Benchmark for Bi2B8O15 (P21)

Volume: calculated: r²SCAN 12.05 Å³/atom | measured: 11.91 Å³/atom (293 K, diffraction)